{"formula": "Ga2S2Te", "sg": "I41md", "case": "Sb substituting for Te, 1 in 8", "xc": "DD-r²SCANH", "theoretical widest gap near the Fermi level [eV]": 2.279, "theoretical gap between filled and empty levels [eV]": 2.279, "net spin moment of the cell [μB]": 1, "largest spin moment on one atom [μB]": 0.555}
{"formula": "GaS", "sg": "R-3m", "case": "Ta substituting for Ga, 1 in 14", "observed": "GaS (3-layer polytype, R-3m): band gap 2.55 eV (film, room-temperature photoluminescence)", "xc": "DFT (LDA)", "remark": "doubtful", "theoretical widest gap near the Fermi level [eV]": 0.621}
{"formula": "NbCu3S2Te2", "sg": "Cmm2, orthorhombic", "case": "neutral Nb vacancy (V_Nb), 32 atoms/cell", "xc": "r²SCAN+D3(BJ)", "remark": "doubtful: the moment doesn't fit the electron count, so bands are partly filled on this k-mesh", "theoretical widest gap near the Fermi level [eV]": 0.745, "theoretical gap between filled and empty levels [eV]": 0.000}
{"formula": "ZnBeS2", "sg": "P-4m2, tetragonal", "case": "Te substituting for S (Te_S), sublattice concentration 1/16", "xc": "hybrid DFT (HSE06)", "theoretical widest gap near the Fermi level [eV]": 3.503, "theoretical gap between filled and empty levels [eV]": 3.503}
{"formula": "Mo3W2S2Se8", "case": "two-dimensional structure", "xc": "HISS", "theoretical widest gap near the Fermi level [eV]": 2.062, "theoretical gap between filled and empty levels [eV]": 2.062}
{"formula": "ordered GaSe0.25S0.75", "sg": "P-6m2, hexagonal", "case": "Zn substituting for Ga (Zn_Ga) (site 4 of 4), sublattice concentration 1/24", "xc": "rMS-RPBEl", "theoretical widest gap near the Fermi level [eV]": 1.382, "theoretical gap between filled and empty levels [eV]": 0.000}
{"formula": "Y3Sc2Al3O12 (yttrium scandium aluminum garnet)", "sg": "Ia-3d, cubic", "case": "neutral Sc on the Y site (Sc_Y), 80 atoms/cell", "observed": "undoped Y3Sc2Al3O12 (garnet, Ia-3d): band gap 6.0 eV (298 K)", "xc": "DD-PBE0", "theoretical widest gap near the Fermi level [eV]": 6.956, "theoretical gap between filled and empty levels [eV]": 6.956}
{"formula": "MnRbI3", "sg": "P-1, triclinic", "xc": "DD-RSH-CAM", "theoretical widest gap near the Fermi level [eV]": 5.666, "theoretical gap between filled and empty levels [eV]": 5.666, "largest spin moment on one atom [μB]": 4.657}
{"formula": "Al6C3N2", "sg": "R-3m", "xc": "PBE0", "remark": "doubtful", "theoretical widest gap near the Fermi level [eV]": 1.154}
{"formula": "TaCuSrS4", "sg": "P2_1/m, monoclinic", "xc": "r²SCAN+D3(BJ)-ATM", "remark": "doubtful: it relaxed to a cell whose proportions differ from the given one's by over 8%", "theoretical widest gap near the Fermi level [eV]": 2.201, "theoretical gap between filled and empty levels [eV]": 2.201}
{"formula": "GaAgGeSe4", "sg": "I-4, tetragonal", "case": "In substituting for Ga (In_Ga), sublattice concentration 1/5", "observed": "undoped Ag0.5Ga0.5Ge0.5Se2 (alloy, I-42d): band gap 1.85 eV (optical absorption)", "xc": "MS0", "theoretical widest gap near the Fermi level [eV]": 1.508, "theoretical gap between filled and empty levels [eV]": 1.508}
{"formula": "Sn3ZrS7Se", "sg": "P1, triclinic", "xc": "r²SCAN0", "theoretical widest gap near the Fermi level [eV]": 1.517, "theoretical gap between filled and empty levels [eV]": 1.517}